Within DFT (r2SCAN), Cs4RbCuO2Se in P4/mmm, no. 123 is found to have a cell parameter a of 5.899 Å and a unit-cell parameter c of 9.097 Å.
Within DFT (r2SCAN), Fe8RuSi15 in I4mm, no. 107 is found to have a cell parameter a of 7.560 Å and a unit-cell parameter c of 10.37 Å.
Within DFT (r2SCAN), the Nb_Ti defect in TiV2Sn in P42/mmc, no. 131 (doped with 25% niobium) is found to have a cell parameter a of 5.080 Å, a unit-cell parameter c of 4.963 Å and a change in cell volume per atom of 0.764 %.
Ga3Al2B10P15 in P1 (close pair) was studied in hybrid DFT (HSE06), where its cell parameter a equals 5.942 Å, its b equals 8.385 Å, its unit-cell parameter c equals 9.054 Å and its d_min(Al–Al) equals 3.345 Å.
Within DFT (r2SCAN), the As_P defect (site 2 of 2) in B2PSb in R3m, no. 160 (on 1 of 18 sublattice sites) is found to have a cell parameter a of 3.480 Å, a unit-cell parameter c of 34.09 Å, a mean dopant-site bond length (CN = 4) of 2.143 Å and a change in cell volume per atom of 0.375 %.
Within DFT (r2SCAN), Ba2NiO4 in I4/mmm, no. 139 is found to have a cell parameter a of 3.945 Å and a unit-cell parameter c of 13.04 Å.
Within DFT (r2SCAN), the Pt_Ni defect (next to 8 Ni and 4 Si) in VNi6Si in P4/mmm, no. 123 (doped with 4.17% platinum) is found to have a cell parameter a of 3.512 Å, a unit-cell parameter c of 7.026 Å, a mean dopant-site bond length (CN = 12) of 2.538 Å and a change in cell volume per atom of 1.861 %.
Within hybrid DFT (HSE06), K2Al2O3F2 in C2/m is found to have a cell parameter a of 11.29 Å, a b of 8.197 Å, a unit-cell parameter c of 6.150 Å and a conventional unit cell angle β of 91.64 °. As measured, it has a = 11.217, b = 8.164, c = 6.123 Å (cell quoted from ICSD 421736, on the paper's own axes).
Within DFT (r2SCAN), Rb substituting for Ba in Ba2PbB6O12 in R-3 (1 in 4) is found to have a cell parameter a of 7.259 Å, a unit-cell parameter c of 18.25 Å, a mean dopant-site bond length (CN = 6) of 2.986 Å and a change in cell volume per atom of -1.450 %.
The Ag_Cu defect in YScCu2O4 in P-3m1, no. 164 (on 1 of 8 sublattice sites) was studied in DFT-PBEsol, where its cell parameter a equals 3.360 Å, its unit-cell parameter c equals 11.39 Å, its mean dopant-site bond length (CN = 2) equals 2.004 Å and its change in cell volume per atom equals 0.664 %.
Within DFT (r2SCAN), Ag5Al in P-62m is found to have a cell parameter a of 4.984 Å, a unit-cell parameter c of 4.701 Å, a density of 9.297 g/cc, an average nearest-neighbor distance of 2.841 Å and a shortest interatomic distance d_min of 2.810 Å.
Within hybrid DFT (HSE06), monoclinic Y2O3 in C2/m is found to have a cell parameter a of 13.94 Å, a b of 3.480 Å, a unit-cell parameter c of 8.593 Å, a density of 5.487 g/cc, an average nearest-neighbor distance of 2.228 Å and a conventional unit cell angle β of 100.3 °. As measured, it has a = 13.892, b = 3.494, c = 8.614 Å (synchrotron powder XRD, on the paper's own axes) and a density of 5.43 g/cm³ (monoclinic).
The Ni_Ag defect in LaAgCdP2 in P3m1, no. 156 (on 1 of 9 sublattice sites) was studied in DFT (r2SCAN), where its cell parameter a equals 4.278 Å, its unit-cell parameter c equals 7.057 Å, its mean dopant-site bond length (CN = 7) equals 2.840 Å and its change in cell volume per atom equals -0.760 %.
Within DFT (r2SCAN), SrMg6Zn4 in P-6m2, no. 187 is found to have a cell parameter a of 7.744 Å, a unit-cell parameter c of 4.478 Å, a density of 3.534 g/cc, an average nearest-neighbor distance of 2.807 Å and an average distance from Sr to its 18 nearest neighbors of 3.690 Å.
The In_Ga defect (site 1 of 2) in GaAlBAs3 in Pm, no. 6 (on 1 of 4 sublattice sites) was studied in DFT (r2SCAN), where its cell parameter a equals 6.689 Å, its b equals 3.811 Å, its unit-cell parameter c equals 9.428 Å, its mean dopant-site bond length (CN = 4) equals 2.529 Å and its change in cell volume per atom equals 2.262 %.
VPd in Pnma, no. 62 was studied in DFT-PBEsol, where its cell parameter a equals 9.217 Å, its b equals 4.342 Å, its unit-cell parameter c equals 5.463 Å, its density equals 9.560 g/cc, its average nearest-neighbor distance equals 2.620 Å and its shortest interatomic distance d_min equals 2.597 Å.
The In_Ga defect in Ti4NiGaN2 in P-6m2, no. 187 (on 1 of 4 sublattice sites) was studied in DFT (r2SCAN), where its cell parameter a equals 2.976 Å, its unit-cell parameter c equals 13.06 Å, its mean dopant-site bond length (CN = 12) equals 2.908 Å and its change in cell volume per atom equals 1.440 %.
Within DFT-PBEsol, the Sc_Er defect in Cs2NaErCl6 in Fm-3m, no. 225 (on 1 of 4 sublattice sites) is found to have a cell parameter a of 10.58 Å, a mean dopant-site bond length (CN = 6) of 2.480 Å and a change in cell volume per atom of -1.368 %.
Within DFT (r2SCAN), the In_Si defect in B20 NiSi in P213, no. 198 (on 1 of 16 sublattice sites) is found to have a cell parameter a of 4.501 Å, a mean dopant-site bond length (CN = 7) of 2.564 Å and a change in cell volume per atom of 2.472 %.
Within DFT (r2SCAN), K2TcF6 in P-3, no. 147 is found to have a cell parameter a of 5.755 Å and a unit-cell parameter c of 4.556 Å.
In6P2As3Sb in P3m1 was studied in DFT (r2SCAN), where its cell parameter a equals 3.969 Å and its unit-cell parameter c equals 20.31 Å.
Within DFT (r2SCAN), ThS2 in Fm-3m, no. 225 is found to have a cell parameter a of 6.680 Å.
alpha-UOF4 was studied in DFT-PBEsol, where its cell parameter a equals 13.33 Å and its unit-cell parameter c equals 5.793 Å. In the lab, it shows a = 13.095, c = 5.658 Å (diffraction).
Within DFT (r2SCAN), Bi substituting for Te in CsLaTe2 in P63/mmc (25% Bi) is found to have a cell parameter a of 4.687 Å, a unit-cell parameter c of 18.54 Å, a mean dopant-site bond length (CN = 3) of 3.430 Å and a change in cell volume per atom of 0.566 %.